Calculated properties

| Compound | Space group | System | experiment | Theory | Remark | Result |
|---|---|---|---|---|---|---|
| RbKZnSn | P21/m | +2.4% biaxial strain in the (001) plane | - | r²SCAN | without LO-TO splitting | highest-frequency Γ mode without LO–TO splitting 236 1/cm |
| TaHfCo4Si4 | Cmmm, No. 65 | - | - | r²SCAN | - | mean density of states in a window of roughly ±0.2 eV centred on E_F 0.401 states/eV per atom |
| Ir2Te | P63/mmc, No. 194 | - | - | r²SCAN | - | ρ 15.23 g/cm^3; average nearest-neighbor distance 2.667 angstrom; a 4.035 angstrom; unit-cell edge length c 7.922 angstrom; mean distance between the iridium site and the 7 closest atoms 2.674 angstrom |
| Cu3Pt4 | R3, No. 146 | - | - | PBEsol | - | lowest optical phonon frequency at Γ (imaginary shown as negative) 93.35 1/cm |
| CuNa2SiS2Se2 | Fmm2, No. 42 | - | - | PET-OMAD-S (machine-learned potential) | without LO-TO splitting | highest-frequency Γ mode without LO–TO splitting 506 1/cm |
| Zn5HgMg2S8 | P3m1, No. 156 | - | - | PBEsol | - | cell volume per atom 20.7 Å³/atom |
| Li2SiSe3 | Cc, No. 9 | - | - | r²SCAN | - | formation energy -1.01 eV atom⁻¹ |
| La2SrS2F4 | I4/mmm, No. 139 | +1% biaxial strain in the (001) plane | - | PBEsol | - | total energy per atom referenced to zero strain 1.651 meV atom⁻¹; average of the two in-plane principal stresses (tension taken as positive) 1.487 GPa |
| NbCaSbO6 | Cm, No. 8 | - | - | DD-r²SCANH | - | computed energy band gap 5.85 eV |
| MgTe | R-3m | +1% uniaxial strain along [11-20] | - | rVV10 | - | total energy per atom referenced to zero strain 0.338 meV atom⁻¹; applied uniaxial stress (σ > 0 for tension) 0.326 GPa |
| NiSc2O | R3m | - | - | PBEsol | - | lowest optical phonon frequency at Γ (imaginary shown as negative) 141.3 1/cm |
| zirconium disilicide (ZrSi2) | Cmcm, No. 63 | -3% biaxial strain in the (001) plane | unstrained ZrSi2 (Cmcm): volume = 16.71 Å³/atom (diffraction) | r²SCAN+rVV10 | - | cell volume per atom 15.9 Å³/atom |
| FeVO3 | R3, No. 146 | - | - | HSE06 | doubtful | cell volume per atom 10.1 Å³/atom |
| Al2Co3B2 | Cmmm, No. 65 | - | - | r²SCAN | - | formation energy -0.33 eV atom⁻¹ |
| Zn4HgSTe4 | R3m, No. 160 | -0.5% uniaxial strain along [1-100] | - | PBEsol | - | total energy per atom referenced to zero strain 0.093 meV atom⁻¹; applied uniaxial stress (σ > 0 for tension) -0.243 GPa |
| Hg3BeS4 | I-42m, No. 121 | - | - | rVV10 | without LO-TO splitting | highest-frequency Γ mode without LO–TO splitting 472 1/cm |
| ordered Si0.5Ge0.5 | P3m1, No. 156 | at 4.5 GPa | - | HSE06 | - | a 3.857 angstrom; unit-cell edge length c 15.82 angstrom; ρ 4.103 g/cm^3; average nearest-neighbor distance 2.364 angstrom; shortest Ge–neighbor distance in the first coordination shell 2.363 angstrom; longest Ge bond length in the first coordination shell 2.379 angstrom |
| TiScGe | P4/nmm, No. 129 | - | - | optB86b-vdW | - | mean density of states in a window of roughly ±0.4 eV centred on E_F 0.893 states/eV per atom |
| Cs5H3F2 | C2/m, No. 12 | +1.2% biaxial strain in the (001) plane | - | r²SCAN+D4 | - | cell volume per atom 29.8 Å³/atom |
| Ag | Fm-3m | - | plasma energy = 9.2 eV (optical constants) | PBEsol | - | mean density of states in a window of roughly ±0.2 eV centred on E_F 0.263 states/eV per atom; average Fermi velocity 14.19 10⁵ m/s; direction-averaged Drude plasma frequency 9.188 eV; direction-averaged ρλ 8.379 10⁻¹⁶ Ω m² |
| Sc2S2Te | P-3m1 | - | - | PBEsol | without LO-TO splitting | highest-frequency Γ mode without LO–TO splitting 316 1/cm |
| AgPSnS4 | Imma, No. 74 | - | - | HSE06 | - | computed energy band gap 0.64 eV |
| Ag5Eu | F-43m, No. 216 | - | Ag5Eu (P6/mmm): volume = 21.17 Å³/atom (diffraction) | HISS | - | cell volume per atom 21.3 Å³/atom |
| PdTiZr | P4/nmm, No. 129 | -0.8% biaxial strain in the (001) plane | - | HSE06 | - | lowest optical phonon frequency at Γ (imaginary shown as negative) 81.23 1/cm |
| Sr3Ga3Ge2SbO14 | P321 | -1.5% biaxial strain in the (0001) plane | - | evGW@r²SCAN | - | computed smallest direct gap 6.389 eV |
| ZnHgBe2Se4 | Cm, No. 8 | - | - | MACE-MPA-0 (machine-learned potential) | - | cell volume per atom 22.0 Å³/atom |
| ZrSi | Pm-3m | - | ZrSi (Cmcm): volume = 17.49 Å³/atom (diffraction) | LDA | - | cell volume per atom 17.3 Å³/atom |
| ZnCdMgO3 | P3m1, No. 156 | -0.75% uniaxial strain along [1-100] | - | r²SCAN | - | a 3.302 angstrom; unit-cell edge length c 8.359 angstrom; ρ 5.231 g/cm^3; average nearest-neighbor distance 1.996 angstrom; shortest O–neighbor distance in the first coordination shell 1.940 angstrom; longest O bond length in the first coordination shell 2.202 angstrom |
| TaCr2Mn | F-43m | - | - | HISS | - | bulk modulus B 259 GPa |
| ScZrY2P2 | Immm, No. 71 | -0.8% biaxial strain in the (001) plane | - | WC | - | cell volume per atom 20.0 Å³/atom |
| CsCl-type MnRh | - | - | - | HSE06 | without LO-TO splitting | highest-frequency Γ mode without LO–TO splitting 218 1/cm |
| Ti2ZrC | Cmmm, No. 65 | - | - | PBEsol | - | lowest optical phonon frequency at Γ (imaginary shown as negative) 166.4 1/cm; λ 0.400; mean free path l_e of conduction electrons at 300 K 4.192 nm |